| Crystal | Space group | Case | Theory | Remark | Result | lab value |
|---|---|---|---|---|---|---|
| hexagonal intermetallic MoRu3 | P-6m2, hexagonal | +1.5% uniaxial strain along [11-20] | PBE | - | volume 14.3 Å³/atom | - |
| CsPbI3 | Amm2 | - | PBE+D3(BJ) | doubtful: it includes the strain energy of another functional's geometry | energy relative to the Pm-3m structure -27.85 meV/atom | - |
| orthorhombic Li3FeN2 (lithium iron nitride) | Ibam, orthorhombic | - | MACE-MPA-0 (machine-learned potential) | - | bulk modulus 94 GPa | - |
| In8Te3Se3S2 | P3m1 | -1.2% uniaxial strain along [1-100] | PBE+D3(BJ) | - | mean transverse strain 0.314 % | - |
| cubic Se | Pm-3m, cubic | - | PBE+D3 | - | volume 22.1 Å³/atom | Se (P21/c): volume = 30.13 Å³/atom (diffraction) |
| orthorhombic Pb3SSe2 | Immm, orthorhombic | +2.4% biaxial strain in the (001) plane, other dimensions held | PBE | - | lowest optical phonon at the zone centre (negative if imaginary) -69.92 cm⁻¹ | - |
| CSnZr2 MAX phase | - | - | r²SCAN | - | volume 18.1 Å³/atom | - |
| wurtzite AsGa | - | - | PBEsol | - | volume 23.0 Å³/atom | AsGa (F-43m): volume = 22.59 Å³/atom (diffraction) |
| hexagonal WMoSe4 (tungsten molybdenum selenide) | P-6m2, hexagonal | - | r2SCAN+rVV10 | - | volume 20.7 Å³/atom | - |
| Li2CrFeO4 | I-4m2 | - | PBEsol | doubtful: it includes the strain energy of another functional's geometry | energy of formation -1.89 eV/atom | - |
| InGaPAs | P3m1 | +3% biaxial strain in the (0001) plane, other dimensions held | PBE | - | energy relative to the unstrained cell 18.21 meV/atom; mean in-plane stress, positive in tension 3.689 GPa | - |
| orthorhombic Hf2ZrC3 (hafnium zirconium carbide) | Immm, orthorhombic | - | PBE | - | density of states within about 0.2 eV of the Fermi level 0.142 states/eV per atom | - |
| rhombohedral Ga5NP4 | R3m, rhombohedral | - | MACE-MPA-0 (machine-learned potential) | - | bulk modulus 82 GPa | - |
| trigonal CsScMo2O8 (cesium scandium molybdenum oxide) | P-3m1, trigonal | - | CHGNet 0.3.0 (machine-learned potential) | without LO-TO splitting | top optical phonon 932 cm-1 | - |
| orthorhombic Sc2Pt3Si2 (scandium platinum silicide) | Pbam, orthorhombic | +1.5% biaxial strain in the (010) plane | PET-OMAD-S (machine-learned potential) | - | volume 16.1 Å³/atom | unstrained Sc2Pt3Si2 (Pbam): volume = 15.87 Å³/atom (298 K, diffraction) |
| RuPtNi2Ge4 | Pm | +0.75% biaxial strain in the (010) plane | PBEsol | - | density of states within about 0.2 eV of the Fermi level 0.319 states/eV per atom | - |
| Cr3Ga | Pm-3n | - | LAK | - | density of states within about 0.2 eV of the Fermi level 0.637 states/eV per atom | - |
| GeSe | - | sheet, +1.5% uniaxial strain along a shortest lattice vector | HSE06@PBE | - | ionization energy 4.53 eV | - |
| NbW2Ge3Si3 | I4mm | -1% biaxial strain in the (100) plane | r2SCAN+rVV10 | - | density of states within about 0.2 eV of the Fermi level 0.230 states/eV per atom | - |
| rhombohedral STe4Zn5 | R3m, rhombohedral | - | SevenNet-l3i5 (machine-learned potential) | without LO-TO splitting | top optical phonon 279 cm-1 | - |
| GaScInN3 | P3m1 | - | PBE | - | calculated band gap 1.45 eV | - |
| InGaTe2 | I222 | - | PBEsol | - | energy of formation -0.23 eV/atom | - |
| rock-salt BaSe | Fm-3m, cubic | - | r²SCAN | - | energy of formation -2.39 eV/atom | formation enthalpy = -89 kcal/mol (298.15 K) |
| K2TaNbO6 | P4mm | +1.6% biaxial strain in the (001) plane, other dimensions held | PBE | doubtful | mean electron mass 0.43 m_e | - |